Crystal & Symmetry & Case & experimental value & Functional & Calculated smallest direct gap [eV] \\
\hline
alpha-quartz silica & P3$_{1}$21 & under biaxial strain of -1.5% in the (0001) plane & unstrained SiO2 (P42/mnm): optical gap 8.75 eV (single crystal, 290 K, optical absorption threshold) & HSE06 & 7.785 \\
ordered Sn$_{0.5}$Ge$_{0.5}$O$_{2}$ & - & sheet & - & PBE & 3.198 \\
ZrSi$_{3}$C$_{4}$ & R3m & - & - & GFN1-xTB (tight binding) & 1.172 \\
Sn$_{2}$NBr & - & sheet & - & HSE06 & 1.012 \\
ordered Ba$_{0.5}$Ca$_{0.5}$HfO$_{3}$ & Pm & - & - & revPBE & 3.755 \\
Mg6CdZnO8 & P4/mmm & +0.75% biaxial strain in the (001) plane & - & HSE06@PBE & 4.406 \\
ordered Cd$_{0.25}$Zn$_{0.75}$Se & P-43m & - & Cd0.25Zn0.75Se (alloy, F-43m): band gap 2.46 eV (film, 15 K, photoluminescence) & HSE06@PBE & 2.030 \\
Na3As-type sodium antimonide & - & under biaxial strain of -0.75% in the (0001) plane & unstrained Na3Sb (α, P63/mmc): band gap 1.1 eV & PBE+D3(BJ) & 0.585 \\
wurtzite beryllium sulfide & - & at 5 GPa & - & HSE06@PBE & 6.278 \\
2H-tungsten diselenide & - & +3% biaxial strain in (0001), no Poisson relaxation & unstrained WSe2 (P63/mmc): smallest direct gap 1.62 eV (spectroscopic ellipsometry) & PBE+D3(BJ) & 1.237 \\
B2NP & P3m1 & - & - & HSEsol & 1.803 \\
ordered Sn$_{0.5}$Ge$_{0.5}$Si$_{2}$N$_{4}$ & Pm & +3% biaxial strain in (001), no Poisson relaxation & - & HSE06@PBE & 3.788 \\